First-principles data

Within rigid-ion Morse (force field), Al₂BaO₆Zr in Imm2 is found to have a lowest zone-centre optic mode frequency (negative when imaginary) of -178.7 cm⁻¹. HfTe₂ in P3̄m1 was studied in PBE+D3(BJ), where its ρ equals 8.378 g/cm³, its mean nearest-neighbour (NN) spacing equals 2.872 Å, its lattice parameter a equals 3.887 Å, its unit-cell parameter c equals 6.568 Å and its average distance from the Te site to its 3 nearest neighbors equals 2.872 Å. When it is measured, a = 3.951, c = 6.658 Å. CaIn₂Si₂ in P4mm (-1% (001) biaxial strain) was studied in DFT-PBEsol (remark: doubtful), where its N(E) within ~0.2 eV of EF equals 0.155 states/eV per atom. CdCuO2 in P3m1 (+2.4% uniaxial strain along [0001]) was studied in DFT-PBEsol, where its spin polarisation of the electronic states near the Fermi level equals -29.44 %, its elastic strain energy equals 2.485 meV/atom and its uniaxial stress (+ tensile, − compressive) equals 2.542 GPa.